orthorhombic La2TiO5, biaxially strained by -2% in the (010) plane by DFT (PBEsol) -> energy relative to the unstrained cell 6.870 meV/atom, mean in-plane stress, positive in tension -3.601 GPa
MgHgW2O8 (space group P2) by DFT (PBEsol) -> lattice constant a 4.907 Å, lattice constant b 5.833 Å, lattice constant c 5.053 Å, density 8.277 g/cm³, mean distance to the nearest neighbour 1.902 Å, β of the conventional cell 91.36 °
AgAu6In5 (space group P3m1) by DFT (PBEsol) -> formation energy 0.00 eV/atom
lutetium fluoride LuF3 (space group P-3m1), [0001] axis strained by -3.6%, remaining dimensions unchanged by DFT (PBE) -> energy relative to the unstrained cell 20.46 meV/atom, uniaxial stress, positive in tension -13.36 GPa
lithium iron nitride LiFeN (space group P63mc) by hybrid DFT (HSE06) -> calculated smallest direct gap 1.514 eV
CaCO3 (space group Pnma) by r²SCAN+D3(BJ) -> calculated band gap 5.45 eV
NbNO (space group I41md) by GW (G0W0 from PBE) -> calculated smallest direct gap 2.183 eV [expt.: NbNO (P21/c): optical gap 2.1 eV (at an unstated temperature, on a film)]
GeSi2 (space group I-4m2), biaxially strained by -1% in the (001) plane by Tersoff (force field) -> energy relative to the unstrained cell 1.963 meV/atom, mean in-plane stress, positive in tension -1.519 GPa
Cs3BrI2 (space group C2/m), at 6 GPa by DFT (PBEsol) -> lattice constant a 17.35 Å, lattice constant b 5.785 Å, lattice constant c 10.03 Å, density 5.910 g/cm³, mean distance to the nearest neighbour 3.490 Å, shortest distance from Br to its first shell of neighbours 3.450 Å
Pt6SbP (space group I4mm) by WC -> calculated band gap 0.00 eV
tungsten oxide WO3 (space group P-421m) by DFT (PBE) -> energy relative to the P4/ncc structure -4.57 meV/atom
ordered Sn0.25Ge0.125Si0.625 (space group Cmm2) by GFN1-xTB (tight binding) -> elastic Debye temperature 326.7 K
ordered Si0.5Ge0.5O2 (space group Cmmm), same cell size and shape as SiSnO4 by HSE03 -> calculated smallest direct gap 2.687 eV
CdSiCS (space group P3m1), uniaxial strain ∥ [0001]: -1% by GW (G0W0 from PBEsol) -> calculated smallest direct gap 1.990 eV
Ca2Mg4SbBi3 (space group Cm) by DFT (PBE) -> calculated band gap 0.69 eV
CdAl2Se4 (space group Fd-3m) by DFT (PBEsol) -> calculated smallest direct gap 1.443 eV [expt.: CdAl2Se4 (I-4): band gap 3.08 eV (13 K, optical energy gap)]
GeSi5N8 (space group Pm), +2% uniaxial strain along [010] by HSE06@PBE -> calculated band gap 5.23 eV
YSeH (space group P-6m2), biaxially strained by +1.5% in the (0001) plane by PET-OMat-S (machine-learned potential) -> volume 17.2 Å³/atom
calcium lead fluoride CaPbF4 (space group R-3m) by r²SCAN+rVV10 -> electron effective mass 0.58 m_e
ordered Sn0.4Si0.6C (space group P3m1) by PW91 (remark: doubtful: it includes the strain energy of another functional's geometry) -> formation energy 0.32 eV/atom
ordered Sc0.25Ga0.5Al0.25N (space group P-42m), biaxially strained by -1% in the (001) plane by DFT (PBEsol) -> strain normal to the (001) plane 1.239 %
manganese selenide MnSe (space group P63/mmc) by DFT (PBEsol) -> bulk modulus 54 GPa
ordered Ge0.5Si4.5C (space group Cm) by PET-OMAD-S (machine-learned potential) -> volume 16.4 Å³/atom
VWC2 (space group Pmm2) by PET-MAD-S 1.6 (machine-learned potential) -> bulk modulus 274 GPa